Simulation summary

Crystal	Symmetry	System	experimental value	Functional	Result
As₂MnO₆	P3̄1m	-	-	HSE06	maximum site-projected spin moment 4.633 μ_B
MoSi₆TaZr	P2	-	-	PET-OMAD-S (machine-learned potential)	volume per atom 14.5 Å³/atom
PbV2O6	Pnma	+3.6% shear strain between [001] and [010]	unstrained PbV2O6 (Pnma): band gap = 2.6 eV	HSE06	calculated direct band gap 3.254 eV
Ba₄HfO₁₂Zr₃	Im3̄m	+2% equibiaxial strain in (001), other strain components zero	-	HSE06@PBE	calculated electronic band gap 5.00 eV
Sn5C3Ge2	R3m	-	-	MACE-MPA-0 (machine-learned potential)	enthalpy of formation 0.44 eV/atom
yttrium scandate	P6₃/mmc	-	-	LDA	volume per atom 12.9 Å³/atom
cesium selenide	P6₃/mmc	at a pressure of 1 GPa	-	PBE	volume per atom 40.7 Å³/atom
Ti2CuZnSi4	P-4m2	on the lattice of Hf2CuZnSi4	-	PBE	D(E) averaged from about 0.2 eV below to about 0.2 eV above E_F 0.209 states/eV per atom